PET-OMat-S (machine-learned potential) predicts that PdSn4 in Ccce has a frequency of the highest optical mode at Γ in the computed cell of 154.1 cm-1.

GGA-PBE gives the (0001) surface plane of RuIr₂ intermetallic in P3̄m1 (20.1 Å thick film) a mean distance to the closest neighbouring atom of 2.679 Å, a slab thickness d between the centres of the outermost atoms of 17.67 Å and a shortest interatomic contact of 2.660 Å.

PBE+D3(BJ) gives ordered BiSbSe₁.₅S₀.₅Te in Pm (remark: doubtful) an electron effective mass m* of 0.14 m_e.

r²SCAN gives the (110) surface plane of copper scandium selenide CuScSe₂ in I4̄2d (8.0 Å thick film) (remark: doubtful: it includes the strain energy of another functional's geometry) an E_surf of 0.38 J/m2.

GGA-PBE gives wurtzite ZnSe in P6₃mc a lattice parameter along the a axis of 4.043 Å, a lattice parameter c of 6.640 Å, a volumetric mass density of 5.100 g cm⁻³, a mean distance to the closest neighbouring atom of 2.479 Å and a shortest interatomic contact of 2.479 Å. As measured, it has a = 3.98, c = 6.53 Å (wurtzite) and a density of 5.266 g/cm³ (wurtzite).

PET-OMat-S (machine-learned potential) gives a C(Ge) center (site 4 of 4) in GeSi₂ in Cm (1/12 substitution) a substitutional energy of 1.34 eV.

GGA-PBEsol gives the (101̄0) surface plane of indium nitride InN (6.2 Å thick film) an E_surf of 1.27 J/m2.

PET-OMAD-S (machine-learned potential) gives In2SbP in P-4m2 an atomic volume of 29.7 Å3/atom.

PBE+rVV10L gives the (110) surface of Au in Im-3m (6.9 Å film) (remark: doubtful) a N(E) within ~0.2 eV of E_F of 0.305 states/eV per atom.

GGA-PBEsol gives the fcc Ti (001) surface (10.3 Å thick film) a N(E) within ~0.2 eV of E_F of 1.936 states/eV per atom.

GGA-PBEsol predicts that the ordered Cd₀.₅Zn₀.₅S (112̄0) surface in P3m1 (3.9 Å thick film) has a valence band maximum below the vacuum level of 6.25 eV.

GGA-PBEsol gives B2 TiFe an incompressibility of 211 GPa.

r2SCAN+SOC gives the (100) surface of alpha-ThSi2-type LaSi2 in I41/amd (10.7 Å film) a vacuum work function of 3.47 eV.

GGA-PBEsol gives the (110) surface of MnFe2Ni in P4/mmm (3.4 Å film) a magnetic moment of 2.30 Bohr magnetons per atom.

optB86b-vdW predicts that a film, in (001) orientation, of Ta (ca. 10 Å thick, outermost tantalum exchanged for gold) has a vacuum work function of 5.18 eV.

PBEsol+D3 gives a film, in (101̄0) orientation, of zinc oxide ZnO (slab thickness of about 8 Å) a conduction band minimum below the vacuum level of 4.88 eV.

PET-OMAD-S (machine-learned potential) gives a Vac(Zr) (q = 0) center (site 1 of 4) in Zr₄HfC₂N₃ in Cm (30-atom host supercell, chemical potentials taken from the elemental phases) a formation energy of 5.82 eV.

GGA-PBEsol gives a Vac(O) (q = 0) center in hexagonal La₂O₂S (30-atom host supercell, chemical potentials taken from the elemental phases) a formation energy of 6.35 eV.

WC predicts that a Vac(Pt) (q = 0) center in C1b PtMnSb (24-atom supercell) has a N(E) within ~0.4 eV of E_F of 0.343 states/eV per atom, a near-E_F spin polarization of 49.40 %, a net μ_spin per cell of 32.63 Bohr magnetons and a maximum spin magnetic moment on a single atom of 4.023 Bohr magnetons.

rev-vdW-DF2 gives Sb substituting for Nb in NbSnS2Se2 in P3m1 (1 in 4) a lattice parameter along the a axis of 3.692 Å, a lattice parameter c of 12.01 Å, a mean dopant–neighbour distance over the 6 closest atoms of 2.712 Å and a change in average atomic volume of 3.858 %.

GGA-PBE gives a Va(V) (q = 0) center in sodium vanadium oxide Na₃VO₄ in I4̄2m (32-atom host supercell, chemical potentials taken from the elemental phases) (remark: doubtful: it includes the strain energy of another functional's geometry) a formation energy of 12.98 eV.

r²SCAN gives the (010) surface plane of platinum palladium nickel silicide PtPd₃Ni₂Si₃ in Amm2 (5.3 Å thick film) an E_surf of 1.98 J/m2.

GGA-PBEsol gives Si5GeN8 in Pm a calculated maximum gap around the Fermi energy of 4.000 eV and a calculated energy separation between the highest filled and lowest empty states of 4.000 eV.

rSCAN predicts that Ag12AlSiSb2 in Fmm2 (remark: doubtful: it includes the strain energy of another functional's geometry) has an enthalpy of mixing ΔH_mix from the Pmm2 end members Ag₆SiSb and Ag₆AlSb of 0.553 meV atom⁻¹.

DFT-LDA predicts that a Vac(Ba) (q = 0) center (site 2 of 2) in barium strontium titanium oxide Ba₂SrTi₃O₉ in P4mm (30-atom supercell) (remark: doubtful: the moment doesn't fit the electron count, so bands are partly filled on this k-mesh) has a net μ_spin per cell of 1.218 Bohr magnetons and a maximum spin magnetic moment on a single atom of 0.068 Bohr magnetons.

MS2 predicts that the (010) surface plane of gallium aluminum phosphide Ga₂AlP₃ in Imm2 (5.8 Å thick film) (remark: doubtful: it includes the strain energy of another functional's geometry) has an E_surf of 0.94 J/m2.

PBE0 predicts that S in P3₁21 has a calculated bandgap energy of 3.52 eV. Measurements on S (native sulfur, Fddd) find a band gap of 2.6 eV (approximate).

PBE+D3(BJ) predicts that a 2D form of ordered Bi₂S₁.₅Te₁.₅ in C2/m (1-layer-thick film) has a calculated bandgap energy of 0.49 eV. Experimentally, bulk Bi2S1.5Te1.5 (alloy, R-3m) has a band gap of 0.2 eV (ARPES at 10-80 K).

GFN1-xTB (tight binding) predicts that SiGeC2 in P-4m2 has an incompressibility of 184 GPa.

GGA-PBEsol gives BaPbMoWO8 in I-4 an atomic volume of 15.6 Å3/atom.

PBE0@PBE predicts that the (0001) surface of GaInO3 in R-3 (18.8 Å film) has a conduction band minimum below the vacuum level of 3.85 eV.

GGA-PBE predicts that Pt₃NiAl₆ intermetallic in P3m1 has a N(E) within ~0.2 eV of E_F of 0.191 states/eV per atom.